InAlPSb (No. 156); PBE+D3(BJ); elastic constant C33: 123.4 GPa; elastic constant C44: 22.11 GPa
Ga2InN3 (P-3m1); DFT (r2SCAN); elastic constant C33: 477.8 GPa; elastic constant C44: 119.8 GPa; Poisson's ratio (Hill average): 0.258; longitudinal speed of sound in a polycrystal: 7.021 km/s; transverse speed of sound in a polycrystal: 4.010 km/s; elastic Debye temperature: 606.9 K
CaZrO2Se (P4/mmm); DFT (PBEsol); elastic constant C33: 157.5 GPa; elastic constant C44: 27.86 GPa; Poisson's ratio (Hill average): 0.272; longitudinal speed of sound in a polycrystal: 6.505 km/s; transverse speed of sound in a polycrystal: 3.643 km/s; elastic Debye temperature: 460.2 K
wurtzite GaN; DFT-LDA; elastic constant C33: 404.0 GPa; elastic constant C44: 93.43 GPa; Poisson's ratio (Hill average): 0.267; Vickers hardness (empirical estimate): 16.58 GPa; longitudinal speed of sound in a polycrystal: 7.447 km/s; transverse speed of sound in a polycrystal: 4.200 km/s [experimental value: C33 398 GPa (wurtzite), C44 105 GPa (single crystal, 300 K), Poisson's ratio 0.23 (biaxial strain, survey of literature data, x-ray lattice strain), microindentation hardness 10.2 GPa (wurtzite), longitudinal speed of sound 8 km/s (wurtzite), transverse speed of sound 4.44 km/s (from the single-crystal elastic constants)]
AlBNAs (No. 187), cell parameters taken from AlBNP; DFT-LDA; elastic constant C33: 45.39 GPa; elastic constant C44: 2.42 GPa
CdMg$_{2}$SeTe$_{2}$ (No. 156); DFT (r2SCAN); elastic constant C33: 70.49 GPa; elastic constant C44: 12.94 GPa; Poisson's ratio (Hill average): 0.340; longitudinal speed of sound in a polycrystal: 3.767 km/s; transverse speed of sound in a polycrystal: 1.855 km/s; elastic Debye temperature: 196.1 K
K2Ag2SeTe (P4mm); PBE+D3; elastic constant C33: 42.96 GPa; elastic constant C44: 8.33 GPa; Poisson's ratio (Hill average): 0.311; longitudinal speed of sound in a polycrystal: 2.846 km/s; transverse speed of sound in a polycrystal: 1.491 km/s; elastic Debye temperature: 162.9 K
beta-Mg$_{3}$As$_{2}$; DFT (PBEsol); elastic constant C33: 94.31 GPa; elastic constant C44: 27.24 GPa; Poisson's ratio (Hill average): 0.301; longitudinal speed of sound in a polycrystal: 5.097 km/s; transverse speed of sound in a polycrystal: 2.718 km/s; elastic Debye temperature: 327.6 K
Sn$_{2}$GeSiO$_{8}$ (No. 82); DFT (PBEsol); elastic constant C33: 221.1 GPa; elastic constant C44: 38.20 GPa; Poisson's ratio (Hill average): 0.368; longitudinal speed of sound in a polycrystal: 6.564 km/s; transverse speed of sound in a polycrystal: 3.002 km/s; elastic Debye temperature: 466.2 K
wurtzite CuCl; DFT (PBE); elastic constant C33: 79.18 GPa; elastic constant C44: 9.41 GPa; Poisson's ratio (Hill average): 0.398; longitudinal speed of sound in a polycrystal: 3.899 km/s; transverse speed of sound in a polycrystal: 1.604 km/s; elastic Debye temperature: 199.2 K [experimental value: CuCl (sphalerite, F-43m): Debye temperature 240 K (300 K); CuCl (zincblende, F-43m): Poisson's ratio 0.396 (Hill average from single-crystal stiffnesses, ultrasonic pulse), longitudinal speed of sound 3.512 km/s (Hill average from single-crystal stiffnesses, ultrasonic pulse), transverse speed of sound 1.456 km/s (Hill average from single-crystal stiffnesses, ultrasonic pulse)]
La$_{2}$Sn (No. 194); DFT (PBE); elastic constant C33: 81.71 GPa; elastic constant C44: 21.88 GPa
GeSi$_{2}$ (No. 164); DFT (PBEsol); elastic constant C33: 179.4 GPa; elastic constant C44: 53.07 GPa
rutile-type WO$_{2}$; DFT (PBEsol); elastic constant C33: 542.3 GPa; elastic constant C44: 155.5 GPa; Poisson's ratio (Hill average): 0.284
Cd2ZnSe3 (P3m1); DFT (PBE); elastic constant C33: 86.02 GPa; elastic constant C44: 15.06 GPa; Poisson's ratio (Hill average): 0.339; longitudinal speed of sound in a polycrystal: 3.668 km/s; transverse speed of sound in a polycrystal: 1.811 km/s; elastic Debye temperature: 200.1 K
InGaSeTe (No. 187); PBE+D3(BJ); elastic constant C33: 37.54 GPa; elastic constant C44: 9.41 GPa; Poisson's ratio (Hill average): 0.257
ordered Mo$_{0.5}$W$_{0.5}$Se$_{2}$ (No. 187); rVV10; elastic constant C33: 55.53 GPa; elastic constant C44: 14.12 GPa; Poisson's ratio (Hill average): 0.236